formula	symmetry	system	experimental value	theory	remark	result
K2CdSiS4	C2	-	-	DFT (PBEsol)	doubtful: it relaxed to a cell whose proportions differ from the given one's by over 8%	mean atomic volume 25.7 Å³ per atom
NbSbTi$_{2}$	P4/mmm, no. 123	-	-	HSE06 hybrid DFT	-	calculated E$_{gap}$ 0.00 eV
BNTi$_{2}$	Cmcm, no. 63	-	-	DFT (PBEsol)	-	mean atomic volume 9.9 Å³ per atom
Ga$_{3}$SSbSe$_{4}$Te	Cm, no. 8	-	-	r²SCAN+SOC	-	directionally averaged hole effective mass (harmonic mean) 1.057 m_e
AlAs$_{4}$GaIn$_{4}$P$_{2}$	P1, no. 1	-	-	SCAN+rVV10	-	formation energy from the elements -0.35 eV atom⁻¹
CHgN$_{2}$	I$\bar{4}$2d, no. 122	-	-	MS1	-	calculated smallest valence-to-conduction band gap at the same k-point 2.692 eV
AlHfIrMg	F$\bar{4}$3m, no. 216	-	-	PET-OMAD-S (machine-learned potential)	without LO-TO splitting	highest-frequency Γ mode without LO–TO splitting 328 cm-1
Cd$_{2}$CuInSe$_{4}$	Cm, no. 8	-	-	SevenNet-0 (machine-learned potential)	without LO-TO splitting	highest-frequency Γ mode without LO–TO splitting 183 cm-1
AsCsK$_{2}$O$_{4}$	I$\bar{4}$2m, no. 121	external pressure of 5 GPa	-	DFT (PBEsol)	-	ε(0) 8.7
La$_{2}$O$_{3}$	Pnma, no. 62	-	La2O3 (Ia-3): volume = 18.62 Å³/atom (diffraction)	DFT (PBEsol)	-	mean atomic volume 15.4 Å³ per atom
Ag$_{2}$MnSe$_{4}$Sn	I$\bar{4}$2m, no. 121	with the lattice vectors of Ag$_{2}$CdSnSe$_{4}$	-	r2SCAN meta-GGA	-	net magnetic moment μ 0.62 μ_B/atom
CaRuIrSi2	I-4m2	-	-	DFT-LDA	-	electronic density of states near the Fermi level (within about 0.2 eV) 0.487 states/eV per atom
Mo$_{9}$NbW$_{2}$	Immm, no. 71	+1.5% biaxial strain in (010), no Poisson relaxation	-	PET-OMat-S (machine-learned potential)	-	strain energy 12.27 meV/atom; average in-plane normal stress (+ tensile, − compressive) 7.874 GPa
PdF4	Fdd2	-	volume = 12.57 Å³/atom (diffraction)	PET-MAD-S 1.6 (machine-learned potential)	doubtful	mean atomic volume 12.7 Å³ per atom
Pb$_{2}$S$_{3}$Te$_{2}$Zn$_{3}$	R3m, no. 160	-	-	r²SCAN+SOC	doubtful: it includes the strain energy of another functional's geometry	formation energy from the elements -0.52 eV atom⁻¹
Al$_{2}$BGaSb$_{4}$	Pm, no. 6	-	-	DFT-LDA	-	mean atomic volume 25.4 Å³ per atom
NaAgCdSiS2Se2	P1	-	-	r²SCAN+D3(BJ)	-	mean atomic volume 23.9 Å³ per atom
B$_{4}$Ga$_{3}$P$_{7}$	I$\bar{4}$m2, no. 119	-3% biaxial strain in (100), no Poisson relaxation	-	r2SCAN meta-GGA	-	average nearest-neighbour interatomic distance 2.043 Å; smallest first-neighbour distance of boron 1.981 Å; maximum first-shell bond length around boron 2.022 Å
FeNb$_{3}$	Fm$\bar{3}$m, no. 225	-	-	DFT (PBEsol)	-	electronic density of states near the Fermi level (within about 0.2 eV) 0.664 states/eV per atom; average Fermi velocity 4.245 10⁵ m/s
BaO$_{2}$V	R$\bar{3}$m, no. 166	-	-	MS-B86bl	not the ground state; doubtful: it includes the strain energy of another functional's geometry	formation energy from the elements -1.98 eV atom⁻¹
AsSb$_{3}$Y$_{4}$	Pm$\bar{3}$m, no. 221	-	-	PET-OMAD-S (machine-learned potential)	-	bulk modulus K 60 GPa
Pb$_{3}$SSnTe$_{3}$	Pmm2, no. 25	-	-	B3LYP	-	mean atomic volume 35.3 Å³ per atom
Cu$_{2}$InSn$_{3}$	P$\bar{6}$m2, no. 187	-	-	DFT (PBEsol)	-	bulk resistivity × MFP, c direction 9.525 10⁻¹⁶ Ω m²
Li$_{3}$PSe$_{4}$	Pmn2$_{1}$, no. 31	external pressure of 6 GPa	-	r2SCAN meta-GGA	-	ε(0) 6.6
D022 Al$_{3}$V	-	[100]–[001] shear strain: +6.75%	-	r2SCAN meta-GGA	-	calculated E$_{gap}$ 0.00 eV
Si4Ge2SnC	Cm	-	-	SCAN+rVV10	doubtful: it includes the strain energy of another functional's geometry	formation energy from the elements 0.42 eV atom⁻¹
CdTe	-	-	volume = 34.01 Å³/atom (diffraction)	PET-OMAD-S+D3(BJ) (machine-learned potential)	-	mean atomic volume 33.0 Å³ per atom
Br$_{4}$I$_{2}$K$_{2}$LiSc	I4/m, no. 87	biaxially strained by +1.5% in the (110) plane	-	DFT (PBEsol)	-	lowest zone-centre optic mode frequency (negative when imaginary) 12.81 cm-1; direction-averaged optical dielectric constant 3.832; directionally averaged long-wavelength refractive index 1.958
CsScSeTe	R3m, no. 160	-	-	r2SCAN meta-GGA	-	density ρ 4.895 g/cm^3; average nearest-neighbour interatomic distance 3.025 Å; a-axis length 4.190 Å; unit-cell parameter c 25.74 Å; average of the 6 shortest interatomic distances from the Sc site 2.866 Å
Mg2SeTe	P4/mmm	+2.25% shear strain between [100] and [001]	-	DFT (PBEsol)	-	lowest zone-centre optic mode frequency (negative when imaginary) 36.21 cm-1
Ti2MoAu	Ama2	-	-	HSE06 hybrid DFT	doubtful: the average over energy may be far from the value at the Fermi level itself, and can even change the other way	electronic density of states near the Fermi level (within about 0.2 eV) 0.463 states/eV per atom
Al$_{2}$O$_{4}$Zn spinel	Fd$\bar{3}$m, no. 227	biaxially strained by -3% in the (110) plane	-	SCAN0	-	calculated E$_{gap}$ 7.21 eV